hybrid DFT (HSE06) gives monoclinic BaBiBS₄ (space group C2/m) a theoretical minimum vertical band gap of 2.957 eV. In experiments on it, the band gap is 2.34 eV (experimental value quoted from Geng et al.).